With HSE06, we obtain for RbCl2 (space group I4/mmm) a volume per atom of 38.7 Å³ per atom.
Calculations on PdAu<sub>4</sub>Sn (space group C2/m, no. 12) (+2.25% (010) biaxial strain) with SevenNet-l3i5 (machine-learned potential) yield a lowest Γ-point phonon frequency excluding acoustic modes (imaginary reported as negative) of 29.95 cm^-1.
Calculations on AgSO4 (space group P-1) (+3% biaxial strain in the (010) plane) with PBEsol yield a volume per atom of 14.5 Å³ per atom.
Calculations on Lu2BiPO6 (space group R3m) with AK13 yield a mean clamped-ion dielectric constant of 3.280, an isotropically averaged refractive index n(λ → ∞) of 1.811 and a birefringence n<sub>∥</sub> − n<sub>⊥</sub> relative to the optic axis of -0.051.
Calculations on W<sub>3</sub>Cu<sub>2</sub> (space group I4/mmm, no. 139) with HSE06 yield a calculated bandgap of 0.00 eV.
Calculations on Y<sub>2</sub>O<sub>2</sub>ClI (space group P4mm, no. 99) with r2SCAN (remark: doubtful) yield a reciprocal of the direction-averaged inverse hole effective mass of 0.721 m_0.
Calculations on VTaP<sub>2</sub> (space group Imm2, no. 44) with optB88-vdW yield a volume per atom of 14.8 Å³ per atom.
Calculations on HfMoTe<sub>4</sub> (space group P2, no. 3) with r2SCAN+rVV10 yield a mean density of states in a window of roughly ±0.4 eV centred on E<sub>F</sub> of 0.613 states/eV per atom and a highest zone-center phonon frequency of the computed cell of 233.2 cm^-1.
With HSE06, we obtain for Ag<sub>2</sub>Al (space group Cmc2<sub>1</sub>, no. 36) a ΔH<sub>f</sub> of -0.04 eV/atom.
With r2SCAN+SOC, we obtain for VWAl (space group Cmcm, no. 63) a mean density of states in a window of roughly ±0.2 eV centred on E<sub>F</sub> of 0.405 states/eV per atom.
With PBEsol, we obtain for CdGeAsSb (space group Cc, no. 9) (+1% (100) biaxial strain) an a-axis length of 8.692 Å, a b of 8.790 Å, a c-axis lattice parameter of 7.316 Å, a ρ<sub>calc</sub> of 5.619 g/cm^3, a mean nearest-neighbour (NN) spacing of 2.558 Å and a smallest first-neighbour distance of germanium of 2.474 Å.
Calculations on LaPdGe<sub>2</sub>Si (space group I4mm, no. 107) with MACE-MPA-0 (machine-learned potential) (remark: without LO-TO splitting) yield a highest optical phonon frequency at Γ of 302 cm^-1.
Calculations on BaFeSO (space group P2<sub>1</sub>/m, no. 11) with PBEsol+SOC yield a highest spin magnetic moment among all atomic sites of 3.054 Bohr magnetons and a largest orbital moment magnitude on any atom of 0.138 Bohr magnetons.
With r2SCAN, we obtain for NbPt (space group Pmma) a volume per atom of 16.2 Å³ per atom.
Calculations on Al<sub>2</sub>BiSbO<sub>8</sub> (space group Immm, no. 71) with HSE06 yield a calculated bandgap of 2.37 eV.
Calculations on BaZnOSe (space group P3m1, no. 156) with PBEsol yield a lowest Γ-point phonon frequency excluding acoustic modes (imaginary reported as negative) of 73.20 cm^-1, a mean clamped-ion dielectric constant of 5.746, a mean phonon thermal conductivity κ<sub>ph</sub> at a temperature of 300 K of 3.407 W/(m·K), a 300 K lattice thermal conductivity (LTC) transverse to the c axis of 3.732 W/(m·K), a κ<sub>ph</sub> ∥ c at room temperature of 2.757 W/(m·K) and a mean phonon thermal conductivity κ<sub>ph</sub> at room temperature, excluding phonon-isotope scattering of 3.437 W/(m·K).
Calculations on TiPd<sub>2</sub>O<sub>6</sub> (space group P-31m, no. 162) (constrained to the ZrPd<sub>2</sub>O<sub>6</sub> lattice) with r2SCAN (remark: doubtful: two programs disagree under PBEsol) yield a lowest Γ-point phonon frequency excluding acoustic modes (imaginary reported as negative) of -182.9 cm^-1.
Calculations on Ru<sub>3</sub>Pt<sub>2</sub>Ni (space group P4/mmm, no. 123) (+1.5% (100) biaxial strain) with PBEsol yield a volume per atom of 13.7 Å³ per atom.
With BEEF-vdW, we obtain for ScSb<sub>2</sub>S<sub>4</sub>Br (space group C2/m, no. 12) an electron effective mass of 0.45 m_0.
Calculations on Cu<sub>2</sub>HgGeTe<sub>2</sub>SSe (space group Cm, no. 8) with HSE06 yield a volume per atom of 25.3 Å³ per atom.
Calculations on AgCd2GaTe4 (space group I-42m) (+1% biaxial strain in the (001) plane, other dimensions held) with HSE06 yield a calculated minimum vertical band gap of 1.268 eV, an energy relative to the unstrained structure of 1.811 meV atom⁻¹ and a mean biaxial stress (tension positive) of 0.853 GPa.
Calculations on Ti<sub>2</sub>Rh (space group I4/mmm, no. 139) with LAK yield an average Fermi velocity of 4.278 10⁵ m/s.
With BEEF-vdW, we obtain for In<sub>3</sub>Te<sub>4</sub> (space group R-3m, no. 166) (uniaxially strained by -0.75% along [1-100]) a mean density of states in a window of roughly ±0.2 eV centred on E<sub>F</sub> of 0.242 states/eV per atom, an energy relative to the unstrained structure of 0.235 meV atom⁻¹ and a σ (uniaxial, tension positive) of -0.352 GPa.
Calculations on AlB2-type ZrB<sub>2</sub> (space group P6/mmm, no. 191) (+0.5% (10-10) biaxial strain) with SCAN yield a mean density of states in a window of roughly ±0.2 eV centred on E<sub>F</sub> of 0.099 states/eV per atom, an energy relative to the unstrained structure of 0.993 meV atom⁻¹ and a mean biaxial stress (tension positive) of 3.001 GPa.
With WC, we obtain for CsAgAsCl<sub>6</sub> (space group C2, no. 5) (uniaxially strained by +0.5% along [001]) (remark: doubtful: the average over energy may be far from the value at the Fermi level itself, and can even change the other way) a mean density of states in a window of roughly ±0.2 eV centred on E<sub>F</sub> of 0.579 states/eV per atom.
With HLE16, we obtain for half-Heusler HfCoBi (space group F-43m, no. 216) (remark: doubtful) an electron effective mass of 1.35 m_0.
Calculations on SnSi2Ge3 (space group Cm) (-1% biaxial strain in the (001) plane) with r2SCAN yield an a-axis length of 13.30 Å, a b of 4.011 Å, a c-axis lattice parameter of 5.769 Å, a ρ<sub>calc</sub> of 4.676 g/cm^3, a mean nearest-neighbour (NN) spacing of 2.416 Å and a smallest first-neighbour distance of tin of 2.587 Å.
Calculations on Ag2CdGeTe2Se2 (space group C2) with GW (G0W0@r2SCAN) yield a calculated minimum vertical band gap of 0.613 eV.
Calculations on Fe3Si4 (space group I4/mmm) with PBEsol yield a net spin moment of 0.28 μ_B/atom.
Calculations on Au2 Mg1 Si1 Te4 (space group I$\bar{4}$) with WC (remark: without LO-TO splitting) yield a highest optical phonon frequency at Γ of 331 cm^-1.
Measurements on TaMoN (P4/nmm) find a volume of 12.34 Å³/atom (diffraction). With optPBE-vdW, we obtain for TaMoN (space group P4/nmm, no. 129) a volume per atom of 12.6 Å³ per atom.
Calculations on Ga<sub>2</sub>SbSe (space group P4/mmm, no. 123) with MACE-MPA-0 (machine-learned potential) yield an elastic stiffness constant C<sub>44</sub> of 21.77 GPa, an isotropic Poisson ratio (VRH) of 0.252, an aggregate compressional wave velocity V<sub>P</sub> of 3.556 km s⁻¹, a polycrystalline shear wave velocity of 2.046 km s⁻¹ and a Debye temperature Θ<sub>D</sub> from the average sound velocity of 239.8 K.